Computed values

With DFT-PBEsol, we obtain for Ru3V (space group I4/mmm) a density of states within about 0.2 eV of the Fermi level of 1.097 states/eV per atom and a mean Fermi velocity of 4.303 10⁵ m/s. With DFT-PBEsol, we obtain for Ca4TiN4 (space group P-1) (-3% uniaxial strain along [001]) a volume of 15 Å³ per atom. Measurements on unstrained Ca4TiN4 (P-1) find a volume of 15.77 Å³/atom (diffraction). Calculations on HfS2Se2W (space group P3m1) with rev-vdW-DF2 yield a density of states within about 0.2 eV of the Fermi level of 0.275 states/eV per atom. Calculations on Co2GeSi (space group P21) with DFT (r2SCAN) yield a density of 8.064 g/cm³, a mean distance to the nearest neighbour of 2.319 Å, a lattice constant a of 4.477 Å, a lattice constant b of 4.478 Å, a lattice constant c of 4.490 Å and a β of the conventional cell of 90.57 °. With r2SCAN-L, we obtain for CaF6W (space group Fm-3m) an energy of formation of -2.9 eV per atom. Calculations on NaZnPbSb (space group F-43m) (on the lattice of NaHgPbSb) with DFT (r2SCAN) yield a computed band gap of 0.0 eV. With hybrid DFT (HSE06), we obtain for AuCu2In8Ni (space group I4/mmm) a computed band gap of 0.0 eV. Calculations on BiLuO6Sr2 (space group C2/m) ((010) biaxial strain, ε = -1.6%) with DFT (r2SCAN) yield a mean electron mass of 0.49 electron masses. Calculations on CdPb4S2Se3 (space group R3m) (at 4 gigapascals) with DFT-PBEsol yield a lattice constant a of 4.114 Å, a lattice constant c of 50.18 Å, a density of 8.415 g/cm³, a mean distance to the nearest neighbour of 2.872 Å, a shortest distance from Pb to its first shell of neighbours of 2.884 Å and a longest distance from Pb to its first shell of neighbours of 2.981 Å. With DFT (LDA), we obtain for Cd4Y (space group P21/m) (with the lattice vectors of YGa4) (remark: doubtful: a control may not isolate what it is meant to, or may not be quite as described) a density of states within about 0.2 eV of the Fermi level of 0.608 states/eV per atom. With DFT (r2SCAN), we obtain for AlMn (space group Pm-3m) ((110) biaxial strain, ε = -0.5%) a density of states within about 0.2 eV of the Fermi level of 0.516 states/eV per atom, a mean Fermi velocity of 5.571 10⁵ m/s, a spin polarisation near the Fermi level of -37.87 %, a largest spin moment on one atom of 3.308 μB, an energy relative to the unstrained cell of 0.549 meV/atom and a mean in-plane stress, positive in tension of -1.395 GPa. Experiment gives unstrained AlMn (τ, P4/mmm) an ordered moment of 1.94 μB (for Mn). Calculations on Al2BaIn2O7 (space group P63/m) (at 4.5 gigapascals) with hybrid DFT (HSE06) yield a bulk modulus of 159 GPa. With rev-vdW-DF2, we obtain for BaISbSr (space group R3m) (remark: without LO-TO splitting) a top optical phonon of 127 cm⁻¹. Calculations on As4GeHg2Si (space group P1) with DFT-PBEsol yield a density of states within about 0.4 eV of the Fermi level of 0.237 states/eV per atom and an energy relative to the I-4 order of 72.12 meV/atom. With hybrid DFT (HSE06), we obtain for AsCd4ISe2 (space group Ama2) an energy of formation of -0.6 eV per atom. Calculations on Ru5CoNi2 (space group I4/mmm) with LDA (VWN) yield a net moment of 0.2 μB per atom. With MACE-MPA-0 (machine-learned potential), we obtain for WMoIr2Co4 (space group Amm2) (+0.5% biaxial strain in the (001) plane) an energy relative to the unstrained cell of 1.119 meV/atom and a mean in-plane stress, positive in tension of 2.786 GPa. With DFT-PBEsol, we obtain for KLi3S2 (space group R-3m) a volume of 18 Å³ per atom. Calculations on B3N2P2Sb (space group P3m1) with DFT-PBEsol yield a volume of 11 Å³ per atom. With DFT (r2SCAN), we obtain for Sc2TeS (space group R3m) (-1% biaxial strain in the (10-10) plane) a strain normal to the (10-10) plane of 0.722 %. With r2SCAN+D3(BJ)-ATM, we obtain for C4H6I2N2Zn (space group Cmcm) a computed smallest direct gap of 4.303 eV. With DFT (r2SCAN), we obtain for ScSe2 (space group Pmmn) a density of 5.496 g/cm³, a lattice constant c of 7.904 Å and a mean distance from the Sc site to its 9 nearest neighbours of 2.896 Å. Calculations on Ag5F8In (space group C2/m) with DFT (r2SCAN) yield a volume of 16 Å³ per atom. With DFT-PBEsol, we obtain for BrMnS2Sb (space group C2/m) ((001) biaxial strain, ε = -1%) a volume of 22 Å³ per atom. Measurements on unstrained BrMnS2Sb (C2/m) find a volume of 23.38 Å³/atom (diffraction).